Calculated properties

GGA-PBEsol gives YAuO₂ (C2/m, monoclinic) (at the lattice parameters of AuBiO₂) a calculated energy band gap of 2.41 eV. HSE predicts that PtCoO2 (R-3m) (-3% uniaxial strain along [1-100]) has a calculated energy band gap of 0.00 eV. When unstrained PtCoO2 (delafossite 3R, R-3m) is measured, the band gap is 0 eV (metallic, no gap). HSE gives ScAl2BP4 (Imm2) (on the lattice of GaAl2BP4) a calculated energy band gap of 0.00 eV. v2-sregTM gives Sn₃S₄Te₂ (P3m1, trigonal) (at the lattice parameters of Zr₃S₄Te₂) a calculated energy band gap of 0.00 eV. HSE gives CoCaSb₂ (P4/nmm, tetragonal) a calculated energy band gap of 0.00 eV. HSE predicts that Bi₂O₂S (Pnnm, orthorhombic) (pressure: 6 GPa) has a calculated energy band gap of 1.54 eV. HSEsol gives PbB₂ZrO₆ (R3̄, rhombohedral) a calculated energy band gap of 5.35 eV. MS2 gives NbCdF₆ (Fm3̄m, cubic) a calculated energy band gap of 0.00 eV.